Computed values

Compound & Space group & Case & Functional & Remark & Result & expt. \\
\hline
ScAsTe & Pnma, no. 62 & - & r²SCAN+rVV10 & - & density 6.17 g/cm³; energy above competing phases 22 meV/atom; cohesive energy 4.40 eV/atom & - \\
LaAg$_2$Al$_3$ & P6/mmm, no. 191 & - & derived from r²SCAN and from the RPA on the volume (on r²SCAN's orbitals) & - & shrinkage by the RPA 0.6 % & - \\
Na$_2$Ni$_7$O$_{14}$ & P$\bar{1}$, no. 2 & - & r²SCAN+U & - & largest atomic moment 0.93 μB; magnetisation 0.00 T; lead of parallel spins over the best other order -5 meV per magnetic atom & - \\
CsNaZn$_3$O$_4$ & Cm, no. 8 & - & AFQMC on cohesion (against r²SCAN) & - & correction by AFQMC to the cohesive energy 0.00 eV per atom & - \\
khatyrkite (copper dialuminide) & - & - & DFT-r2SCAN & - & formation energy -0.16 eV/atom & formation enthalpy = -9.75 kcal/mol, or -0.141 eV/atom (298 K) \\
CsAsCl4 & Pbcm & (111) surface & DFT-r2SCAN & - & surface energy 0.08 J/m2 & - \\
monoclinic vanadium trioxide & - & - & r²SCAN+U & - & volume 10.1 Å³/atom & volume = 10.01 Å³/atom (diffraction) \\
TbMoB$_4$ & Pbam, no. 55 & - & DFT-r2SCAN & - & formation energy -0.69 eV/atom & - \\
BiTiRuO6 & P312 & - & DFT-r2SCAN & - & shear modulus 67 GPa; Young's modulus 174 GPa & - \\
La$_4$TaN$_5$ & I4, no. 79 & - & DFT-r2SCAN & - & shear modulus 69 GPa; Young's modulus 174 GPa & - \\
Ge4Te3Se & P2/c & - & G0W0 with spin-orbit coupling & - & calculated band gap 0.50 eV & - \\
ScTi$_4$N$_5$ & Immm, no. 71 & substrate: TiN(001) & DFT-r2SCAN & - & strain at the best simple match to TiN(001) 11.6 %; smallest cell that fits TiN(001) within 2% 45 Å² & - \\
TiSn$_2$O$_6$ & P4$_2$/mnm, no. 136 & - & DFT-r2SCAN & - & shear modulus 104 GPa; Young's modulus 270 GPa & - \\
MnTi$_2$S$_6$ & C2/m, no. 12 & - & DFT-r2SCAN & - & bulk modulus 27 GPa & - \\
Al$_2$TeS$_2$ & I4$_1$md, no. 109 & - & DFT-r2SCAN & - & formation energy -1.03 eV/atom & - \\
Ba$_2$SrZn$_2$P$_4$ & C2/m, no. 12 & - & an optimally tuned hybrid (PBE-based, with a spin-orbit correction) & - & calculated excess of the least direct gap over the band gap, by the optimally tuned hybrid 0.07 eV & - \\
Na2Sb2(C2O4)F6 & C2/c & - & DFT-r2SCAN & - & shear modulus 16 GPa; Young's modulus 39 GPa & - \\
Ba2CrO5 & C2/m & - & DFT-r2SCAN & - & net magnetic moment 0.00 μB/atom & - \\
W$_3$NiB$_3$ & Cmcm, no. 63 & - & DFT-r2SCAN & - & formation energy -0.44 eV/atom & - \\
Y2IrO6 & P21/c & (10-2) surface & DFT-r2SCAN & - & ionization energy 6.52 eV & - \\
Cu6CrO8 & Fm-3m & - & r²SCAN+U & - & largest atomic moment 2.11 μB; magnetisation 0.00 T; lead of parallel spins over the best other order -34 meV per magnetic atom & - \\
TiCoBi & F$\bar{4}$3m, no. 216 & (111)-oriented surface, spin-paired calculation & DFT-r2SCAN & may be polar & surface energy 1.70 J/m2 & - \\
Ti$_4$C$_3$N & R$\bar{3}$m, no. 166 & - & DFT-r2SCAN & - & volume 10.0 Å³/atom & - \\
Bi$_2$(SeO$_3$)$_2$(SeO$_4$) & C2/c, no. 15 & - & r²SCAN+rVV10 & - & volume 14.5 Å³/atom & volume = 14.59 Å³/atom (173 K, diffraction) \\
BaIn$_6$ & P4/nbm, no. 125 & (112)-oriented surface & DFT-r2SCAN & - & work function 3.72 eV & - \\
barium borate (BaB$_2$O$_4$) & R3c, no. 161 & - & DFT-r2SCAN & - & volume 13.8 Å³/atom & volume = 13.72 Å³/atom (298 K, diffraction) \\
SrLa$_2$Te$_4$ & I$\bar{4}$2d, no. 122 & - & DFT-HSE06 & - & net magnetic moment 0.00 μB/atom & - \\
Fe$_5$Co$_4$ & I4/mmm, no. 139 & - & DFT-r2SCAN & - & shear modulus 110 GPa; Young's modulus 279 GPa & - \\
Ni2Te3O8 & C2/c & - & r²SCAN+U+rVV10 & - & formation energy -1.21 eV/atom & - \\
Tb$_3$Ni$_6$Sn$_5$ & Immm, no. 71 & - & DFT-r2SCAN & - & volume 18.2 Å³/atom & - \\
LiNbO3-type magnesium metastannate & - & - & a learned potential, Reuss's bound at 300 K, on a structure that the potential relaxed and DFT didn't & - & Reuss bulk modulus at 300 K by a learned potential 178.6 GPa & - \\
bcc Fe & Im-3m & (110) surface & DFT-r2SCAN & - & surface energy 2.52 J/m2 & Fe (Im-3m): mean surface energy = 1.95 J/m² \\